At the PET-MAD-S 1.6 (machine-learned potential) level, a sheet of V2Te3 (space group C2/m) (1 layer) (remark: doubtful: it includes the strain energy of another functional's geometry) shows a formation energy of -0.36 eV per atom.
According to PBEsol, the (100) surface of YScGa (space group P4/nmm) (8.5 Å film) has a density of states within about 0.2 eV of the Fermi level of 1.425 states/eV per atom.
According to PBEsol, BaCaMgAu2 (space group I-4m2, No. 119) has a density of states within about 0.4 eV of the Fermi level of 0.623 states/eV per atom.
According to HSE06, substitutional In on the Al site (In_Al) in huntite-type YAl3B4O12 (on 1 of 6 sublattice sites) has a calculated widest gap near the Fermi level of 7.103 eV and a calculated gap between filled and empty levels of 7.103 eV. Experimentally, undoped YAl3B4O12 (R32) has an optical gap of 7.29 eV (vacuum-ultraviolet transmission cutoff).